Computed values

cubic potassium zinc trifluoride (KZnF3) (No. 221), lattice fixed to that of KCdF3
functional: PBE
remark: doubtful
hole effective mass (harmonic mean over directions): 1.710 m0

trigonal ordered Cd0.75Hg0.25S (No. 156), uniaxial strain ∥ [11-20]: +1%
functional: PBE
computed smallest valence-to-conduction band gap at the same k-point: 0.546 eV

tetragonal Cu2NF (No. 115), (001) in-plane biaxial strain of -0.8%
functional: PBE
electronic density of states near the Fermi level (within about 0.2 eV): 0.333 states/eV per atom
avg. Fermi velocity vF: 3.419 10⁵ m/s
strain energy per atom: 0.812 meV/atom
mean in-plane stress σ∥ (positive = tensile): -1.103 GPa

trigonal cobaltous chloride (CoCl2) (No. 164)
functional: HSE06
maximum site-projected spin moment: 2.689 Bohr magnetons
expt.: CoCl2 (rhombohedral, R-3m): ordered moment 3.1 μB (for Co, neutron diffraction)

hexagonal Ir3Ti3GeSi2 (No. 174), +2% (0001) biaxial strain, out-of-plane dimension fixed
functional: PBEsol
electronic density of states near the Fermi level (within about 0.2 eV): 0.836 states/eV per atom
strain energy per atom: 19.08 meV/atom
mean in-plane stress σ∥ (positive = tensile): 10.12 GPa

rutile tungsten(IV) oxide (No. 136)
functional: PET-MAD-S 1.6 (machine-learned potential)
volume: 11 Å³/atom
expt.: WO2 (P21/c): volume 11.09 Å³/atom (diffraction)

AlB3P4 (C2/m)
functional: r²SCAN+D3(BJ)
remark: doubtful
electronic density of states near the Fermi level (within about 0.4 eV): 0.133 states/eV per atom

trigonal GaAgCaSb2 (No. 156), (10-10) in-plane biaxial strain of -1%
functional: SevenNet-0 (machine-learned potential)
volume: 28 Å³/atom